DFT results

formula, symmetry, method, bulk modulus [GPa], expt.
ordered Pd4Te0.5S0.5, "P-4, #81", r²SCAN, 148, -
LiFe3C, "Pm-3m, #221", GGA-PBEsol, 196, -
Mg4SiGeO8, "P3m1, #156", r²SCAN, 122, -
MgCu2SiSe4, "I-42m, #121", GGA-PBEsol, 68, -
Rh3CuZn2, "Cmmm, #65", GGA-PBEsol, 207, -
La3Ni7Cu2, "C2/m, #12", SevenNet-0 (machine-learned potential), 111, -
HgZn2S2Te, P3m1, Stillinger-Weber (force field), 91, -
In3PSb2, "P-3m1, #164", PET-MAD-S 1.6 (machine-learned potential), 58, -
rock-salt MgSe, Fm-3m, PET-OMat-S (machine-learned potential), 63, "bulk modulus 62.8 GPa (powder, energy-dispersive X-ray diffraction under pressure)"
LaInZnTeSe2, "Pm, #6", HSE, 19, -
La3Rh2AgIn3, "P-62m, #189", GGA-PBEsol, 86, -
Y3Au2Al, "P4/mmm, #123", r²SCAN, 82, -
Rb2ZrBr6, "Fm-3m, #225", GGA-PBEsol, 13, -
Be2HgZnSeTe3, Pmm2, PET-MAD-S 1.6 (machine-learned potential), 52, -
Cu4Pd2AuSn, Amm2, PET-MAD-S 1.6 (machine-learned potential), 131, -
Ca3ZnCd3, "Imm2, #44", PET-MAD-S 1.6 (machine-learned potential), 34, -